Calculated properties

BaGdSi₄N₇ (No. 186); PBE+U; a-axis length: 6.128 Å; lattice parameter c: 9.989 Å
In₂Ga₂AsP₃ (No. 44), at 0.5 GPa; r2SCAN meta-GGA; a-axis length: 5.120 Å; unit-cell parameter b: 5.112 Å; lattice parameter c: 12.66 Å; D_calc: 5.380 g/cc; mean nearest-neighbor separation: 2.490 Å; average P-site bond length (5 nearest neighbors): 2.609 Å
CdZnO₂ (No. 156), [0001]–[1-100] shear strain: +3%; MACE-MPA-0 (machine-learned potential); ΔE vs. the undeformed cell: 0.728 meV atom⁻¹; τ: 0.531 GPa
Cu (Fm-3m); EAM (force field); bulk modulus: 138 GPa; vs observed: bulk modulus = 137.8 GPa
WSeTe, 2D sheet; DFT-LDA; calculated bandgap: 1.51 eV
Hf2CoPtSi4 (Pm); MACE-MPA-0 (machine-learned potential) (remark: doubtful: it relaxed to a cell whose proportions differ from the given one's by over 8%); softest optical mode frequency at q = 0 (negative if unstable): 53.15 cm-1
BP (boron phosphide) (No. 194), under uniaxial strain of -0.5% in the [1-100] direction; rev-vdW-DF2; a-axis length: 3.199 Å; lattice parameter c: 7.100 Å; D_calc: 2.198 g/cc; mean nearest-neighbor separation: 1.847 Å; shortest P nearest-neighbour distance: 1.847 Å; longest P bond length in the first coordination shell: 1.851 Å; vs observed: unstrained BP (sphalerite, F-43m): density = 2.97 g/cm³ (theoretical (X-ray) density)
Si3Ge2Sn (Imm2); DFT (PBE); longest Sn bond length in the first coordination shell: 2.615 Å
MgGeP₂ (magnesium germanium phosphide) (No. 166); DFT (PBEsol); cell volume per atom: 17.5 Å³/atom
LiY3Pd2Cd2 (R-3m); PET-OMat-S (machine-learned potential); bulk modulus: 50 GPa
ZrSi₂O₆ (No. 5); HSE06 hybrid DFT; calculated lowest direct band-gap energy E_dir: 7.049 eV
ScInSiGeO₇ (No. 5), C2 ordering, 100% unlike pairs; LAK (remark: doubtful: it includes the strain energy of another functional's geometry); formation energy: -2.74 eV per atom
Bi₅SbSeTe₈, 2D sheet, -2% in-plane biaxial strain; r2SCAN meta-GGA; hole eff. mass (directional harmonic avg.): 0.339 m0; ΔE vs. the undeformed cell: 6.757 meV atom⁻¹; mean in-plane stress (σ_xx + σ_yy)/2 (negative in compression): -1.681 N/m
Cr₄GaAlC₂ (No. 187); rSCAN; electronic density of states near the Fermi level (within about 0.2 eV): 0.755 states/eV per atom
B2 YZn (Pm-3m); DFT (PBEsol); D_calc: 5.875 g/cc; mean nearest-neighbor separation: 3.048 Å; a-axis length: 3.520 Å; average Y-site bond length (8 nearest neighbors): 3.048 Å; vs observed: a = 3.56 Å (diffraction)
BaCaZr₂O₆ (No. 123); DFT (PBE); D_calc: 5.176 g/cc; mean nearest-neighbor separation: 2.262 Å; a-axis length: 5.916 Å; lattice parameter c: 4.178 Å; average Zr-site bond length (6 nearest neighbors): 2.091 Å